LuRuB in P-62m, #189, -2% isotropic strain within the (0001) plane
functional: PBEsol
lattice parameter a: 6.424 angstrom
cell length c: 3.383 angstrom
calculated density: 11.82 g cm⁻³
avg. NN distance rNN: 2.434 angstrom
shortest Ru–X distance (X in the first shell): 2.320 angstrom
d_max from Ru to its first coordination shell: 2.832 angstrom

Sc2InAlN4 in P3m1, #156
functional: PBE
lattice parameter a: 3.467 angstrom
cell length c: 10.70 angstrom
calculated density: 4.287 g cm⁻³
avg. NN distance rNN: 2.040 angstrom

Sr2HfTiO6 in Amm2, -2.4% uniaxial strain along [100]
functional: r2SCAN
lattice parameter a: 7.769 angstrom
lattice parameter b: 5.749 angstrom
cell length c: 5.790 angstrom
calculated density: 6.391 g cm⁻³
avg. NN distance rNN: 2.072 angstrom
shortest Sr–X distance (X in the first shell): 2.654 angstrom

Zn4S3Te in Cm, -3% biaxial strain in the (001) plane
functional: r2SCAN
lattice parameter a: 14.16 angstrom
lattice parameter b: 3.826 angstrom
cell length c: 6.877 angstrom
calculated density: 4.810 g cm⁻³
avg. NN distance rNN: 2.348 angstrom
shortest Zn–X distance (X in the first shell): 2.298 angstrom

CuSn3O4 in P4mm, #99
functional: r2SCAN+rVV10
lattice parameter a: 3.802 angstrom
cell length c: 8.997 angstrom
calculated density: 6.174 g cm⁻³
avg. NN distance rNN: 2.114 angstrom
shortest Cu–X distance (X in the first shell): 1.935 angstrom
d_max from Cu to its first coordination shell: 1.935 angstrom

ordered Ge0.5Si0.5O2 in Cmmm, #65, +2% isotropic strain within the (001) plane
functional: PBEsol
lattice parameter a: 6.183 angstrom
lattice parameter b: 6.252 angstrom
cell length c: 2.755 angstrom
calculated density: 5.136 g cm⁻³
avg. NN distance rNN: 1.822 angstrom
shortest O–X distance (X in the first shell): 1.794 angstrom

AlWMo in Imm2, at 16 GPa
functional: PBE
lattice parameter a: 2.646 angstrom
lattice parameter b: 4.183 angstrom
cell length c: 7.993 angstrom
calculated density: 11.52 g cm⁻³
avg. NN distance rNN: 2.624 angstrom
shortest Mo–X distance (X in the first shell): 2.614 angstrom

MgCd2ZnS4 in P3m1, #156
functional: r2SCAN
lattice parameter a: 4.031 angstrom
cell length c: 13.22 angstrom
calculated density: 3.951 g cm⁻³
avg. NN distance rNN: 2.441 angstrom

MgSnO2 in P4mm
functional: PBE+D3(BJ)
lattice parameter a: 3.865 angstrom
calculated density: 4.255 g cm⁻³
avg. NN distance rNN: 2.056 angstrom

rock-salt stannous sulfide, under 2 GPa
functional: PBEsol
lattice parameter a: 5.685 angstrom
calculated density: 5.449 g cm⁻³
avg. NN distance rNN: 2.843 angstrom
average Sn-site bond length (6 nearest neighbors): 2.843 angstrom
observed: SnS (Fm-3m) at ambient pressure: a = 5.8 Å (diffraction); SnS (orthorhombic, Pnma) at ambient pressure: density = 5.08 g/cm³

cubic calcium hafnium oxide, under 6 GPa
functional: PBE
lattice parameter a: 4.075 angstrom
calculated density: 6.543 g cm⁻³
avg. NN distance rNN: 2.206 angstrom
shortest Ca–X distance (X in the first shell): 2.881 angstrom
d_max from Ca to its first coordination shell: 2.881 angstrom
(V − V0)/V0: -3.308 %

TiNbCo3Al3 in R-3m
functional: r2SCAN
lattice parameter a: 5.375 angstrom
cell length c: 12.77 angstrom
calculated density: 6.216 g cm⁻³
avg. NN distance rNN: 2.633 angstrom

BiSbSeTe2, 2D slab
functional: PBE
lattice parameter a: 4.275 angstrom
lattice parameter b: 7.425 angstrom
avg. NN distance rNN: 2.976 angstrom
z_max − z_min of the atomic positions: 7.434 angstrom

beta-iron monoboride
functional: PBE
lattice parameter a: 5.405 angstrom
lattice parameter b: 2.948 angstrom
cell length c: 3.995 angstrom
calculated density: 6.956 g cm⁻³
avg. NN distance rNN: 1.965 angstrom
shortest Fe–X distance (X in the first shell): 2.136 angstrom
observed: a = 5.51, b = 2.95, c = 4.06 Å (powder, room-temperature XRD, on the paper's own axes), density = 6.75 g/cm³

SnGe2Si3N8 in Pm, #6, +1.2% isotropic strain within the (001) plane
functional: PBEsol
lattice parameter a: 7.948 angstrom
lattice parameter b: 3.080 angstrom
cell length c: 7.985 angstrom
calculated density: 4.507 g cm⁻³
avg. NN distance rNN: 1.781 angstrom
shortest N–X distance (X in the first shell): 1.691 angstrom

Sr2CP2Cl2 in C2/m, #12, -1% isotropic strain within the (001) plane
functional: PBE
lattice parameter a: 8.672 angstrom
lattice parameter b: 5.169 angstrom
cell length c: 8.873 angstrom
calculated density: 2.771 g cm⁻³
avg. NN distance rNN: 2.384 angstrom
shortest P–X distance (X in the first shell): 1.644 angstrom